DFT results

Task: estimate the PBEsol result for titanium vanadium oxide (TiVO₄) (space group I4̄m2).
Answer: average volume per atom 10.9 Å³ per atom

Task: estimate the PBE result for TaNbTe8 (space group P422).
Answer: Hill shear modulus 20.50 GPa, VRH Young's modulus 51.02 GPa, elastic constant C11 73.14 GPa, elastic constant C12 15.81 GPa, elastic constant C13 8.90 GPa and elastic constant C33 86.09 GPa

Task: estimate the rev-vdW-DF2 result for tantalum tungsten nitride (Ta₄WN₅) (space group P6̄m2) (+2% uniaxial deformation along [0001]).
Answer: electronic DOS in a window of about ±0.2 eV centered on the Fermi energy 0.248 states/eV per atom, E(ε) − E(0) 8.979 meV/atom and tension-positive uniaxial stress 13.27 GPa

Task: estimate the PET-OMat-S (machine-learned potential) result for LaMn2Si2 (space group I4/mmm) (+3% biaxial strain in the (001) plane).
Answer: E(ε) − E(0) 13.82 meV/atom and average in-plane normal stress (+ tensile, − compressive) 4.071 GPa

Q: What does PET-OMAD-S (machine-learned potential) give for CrN (space group P-6m2) (-2.4% biaxial strain in the (11-20) plane)?
A: The average volume per atom is 7.6 Å³ per atom.
In experiments on unstrained CrN (Fm-3m), the volume is 8.92 Å³/atom (diffraction).

Task: estimate the r2SCAN+rVV10 result for WTaS₃Se (space group P3m1) (remark: doubtful: it includes the strain energy of another functional's geometry).
Answer: formation enthalpy -0.98 eV atom⁻¹

Q: What does PBE+D3(BJ) give for Mo₃ReS₄Se₄ (space group P3m1) ((0001) biaxial strain, ε = -2.25%)?
A: The electronic DOS in a window of about ±0.4 eV centered on the Fermi energy is 0.255 states/eV per atom, the highest spin magnetic moment among all atomic sites is 0.000 μB, the E(ε) − E(0) is 12.65 meV/atom and the average in-plane normal stress (+ tensile, − compressive) is -4.428 GPa.

Q: What does r2SCAN give for vanadium niobium sulfide (VNbS₄) (space group Cmmm)?
A: The electronic DOS in a window of about ±0.2 eV centered on the Fermi energy is 0.635 states/eV per atom.

Task: estimate the LDA result for Re3Mn3In2C2 (space group P4mm) (remark: not the ground state; doubtful: it includes the strain energy of another functional's geometry).
Answer: formation enthalpy 0.27 eV atom⁻¹

Task: estimate the PBEsol result for SrCd2Ag (space group P4/mmm).
Answer: lowest optical phonon frequency at Γ (imaginary shown as negative) 77.37 1/cm

Task: estimate the PET-OMat-S (machine-learned potential) result for Sc3InN4 (space group R-3m) (+3.6% uniaxial strain along [1-100]).
Answer: E(ε) − E(0) 14.16 meV/atom and tension-positive uniaxial stress 10.37 GPa

Q: What does GW (G0W0@PBEsol) give for InGaPAs (space group Pmm2)?
A: The calculated E_g (direct) is 0.946 eV.

Task: estimate the r2SCAN result for alpha-Ti (space group P63/mmc) (+1.5% uniaxial strain along [1-100]).
Answer: electronic DOS in a window of about ±0.2 eV centered on the Fermi energy 0.922 states/eV per atom, E(ε) − E(0) 1.677 meV/atom and tension-positive uniaxial stress 2.056 GPa

Q: What does PBEsol give for K3Re2OBr10 (space group I4/mmm)?
A: The electronic DOS in a window of about ±0.4 eV centered on the Fermi energy is 0.335 states/eV per atom, the spin polarization near E_F is -38.62 % and the highest spin magnetic moment among all atomic sites is 1.099 μB.

Q: What does PBEsol give for Zn3CSe (space group Pmmm)?
A: The electronic DOS in a window of about ±0.2 eV centered on the Fermi energy is 0.148 states/eV per atom.

Task: estimate the rev-vdW-DF2 result for zinc tin oxide (ZnSn₃O₄) (space group P4mm) (at p = 2 GPa).
Answer: a 3.850 Å, lattice parameter c 8.889 Å, theoretical density 6.120 g/cc, mean nearest-neighbour distance 2.148 Å, minimum first-shell distance around O 2.000 Å and maximum first-shell bond length around oxygen 2.256 Å